Computed values

| Formula | Space group | Case | measured | Functional | Remark | Result |
|---|---|---|---|---|---|---|
| Ni2ZrAl | Fm-3m | - | a = 6.12 Å | DFT (PBEsol) | the lattice has imaginary phonons at 295 K in one or more functionals | a 6.0559 Å |
| polar Pca2₁ HfO₂ containing Pb on 3.12% of cation sites together with compensating O-site vacancies on 1.56% of O sites | - | stress-free, Hf₃₁PbO₆₃ SQS supercell, one configuration | - | DFT (PBEsol) | not checked against measurements | lattice constant a 5.244 Å; b-axis length 5.015 Å; c-axis lattice constant 5.060 Å |
| polar Pca2₁ Hf₀.₅Zr₀.₅O₂ containing Ca on 9.38% of cation sites together with compensating O-site vacancies on 4.69% of O sites | - | stress-free, Zr₁₅Hf₁₄Ca₃O₆₁ SQS supercell, one configuration | - | r2SCAN meta-GGA | not checked against measurements; a more distorted form of the stress-free polar phase is lower | lattice constant a 5.260 Å; b-axis length 5.079 Å; c-axis lattice constant 5.147 Å |
| AlN (wurtzite), Sc content 33.3% of cation sites | - | stress-free, Al₃₂Sc₁₆N₄₈ SQS supercell, one configuration | - | DFT (PBEsol) | - | lattice constant a 3.268 Å; c-axis lattice constant 4.976 Å |
| HfO₂:Ti (Pca2₁, Ti on 6.25% of cation sites) | - | (111) film, biaxial strain ε = -2%, one quasi-random cation arrangement in a Hf₃₀Ti₂O₆₄ cell | - | r2SCAN meta-GGA | not checked against measurements | lattice constant a 5.191 Å; b-axis length 4.974 Å; c-axis lattice constant 5.011 Å |
| wurtzite-structure GaN containing 8.33 at.% calcium and 8.33 at.% titanium relative to total cations | - | (0001) film, biaxial strain ε = +2%, one quasi-random cation arrangement in a Ga₄₀Ca₄Ti₄N₄₈ cell | - | DFT-LDA | not checked against measurements | lattice constant a 3.276 Å; c-axis lattice constant 5.087 Å |
| tetragonal Cu₂As | P4/nmm, #129 | - | a = 3.788, c = 5.942 Å (Cu2Sb type) | DFT (PBEsol) | - | a 3.7494 Å; c lattice constant 5.8411 Å |
| cubic aluminum arsenide | F-43m, #216 | - | a = 5.662 Å (sphalerite, 298 K) | r2SCAN meta-GGA | - | a 5.675 Å |
| CaZrO₃ with the perovskite structure | - | (110) epilayer, +2% equibiaxial strain, Pnma, pseudocubic axes chosen so that a ≤ b | - | DFT-LDA | not checked against measurements | a 3.945 Å; cell length b 3.945 Å; c lattice parameter 4.033 Å; formula unit volume V_fu 62.69 Å³; mean metal–anion–metal bridging angle between octahedra 144.3 degrees; maximum lattice angle deviation from 90° 2.6 degrees |
| wurtzite-structure GaN containing 6.25 at.% magnesium and 2.08 at.% tungsten relative to total cations | - | stress-free, Ga₄₄Mg₃WN₄₈ SQS supercell, one configuration | - | r2SCAN meta-GGA | not checked against measurements | lattice constant a 3.202 Å; c-axis lattice constant 5.196 Å |
| polar orthorhombic (Pca21) Hf0.5Zr0.5O2 with Ba on 3.12% of the cation sites and compensating vacancies on 1.56% of the O sites | - | (001) film at +1% biaxial strain, one quasi-random Zr16Hf15BaO63 cell | - | r2SCAN meta-GGA | not checked against measurements | lattice constant a 5.341 Å; b-axis length 5.105 Å; c-axis lattice constant 5.078 Å |
| polar Pca2₁ Hf₀.₅Zr₀.₅O₂ containing Sc on 6.25% of cation sites together with compensating O-site vacancies on 1.56% of O sites | - | (111) film, biaxial strain ε = +1%, one quasi-random cation arrangement in a Hf₁₅Zr₁₅Sc₂O₆₃ cell | - | r2SCAN+rVV10 | not checked against measurements | lattice constant a 5.260 Å; b-axis length 5.056 Å; c-axis lattice constant 5.097 Å |